Computed values

compound, space group, case, expt., method, result
Hg4BiSb7, P3m1, -, -, r²SCAN, calculated band gap Eg 0.00 eV
In4GaP5, I-4, -4.5% uniaxial strain along [100], "unstrained Ga0.2In0.8P (alloy, F-43m): band gap = 1.54 eV (single crystal, 300 K, direct, absorption)", HSE, "calculated minimum direct energy gap 1.454 eV; elastic strain energy 11.95 meV/atom; uniaxial stress (+ tensile, − compressive) -3.297 GPa"
9R-barium ruthenium trioxide, R-3m, -, -, GGA-PBEsol, lowest optical-branch frequency at the BZ center (negative for an imaginary mode) 53.34 1/cm
CaMgC4, Cmmm, -, -, SCAN, V/N 15.1 A^3/atom
FeRuGa6, Pmn2_1, -, -, HSE, formation enthalpy -0.23 eV/atom
cubic antiperovskite Mg3NSb, -, -, "Mg3NSb (Pm-3m): smallest direct gap = 1.3 eV (film, 295 K, optical absorption onset)", GGA-PBEsol, calculated band gap Eg 0.75 eV
YScCO, P63mc, on the lattice of YAlCO, -, r²SCAN, total (electronic + ionic) dielectric constant 15.9
ordered AlP0.4Sb0.6, I-4m2, -, -, TASK, orientationally averaged effective hole mass (harmonic average) 0.282 m₀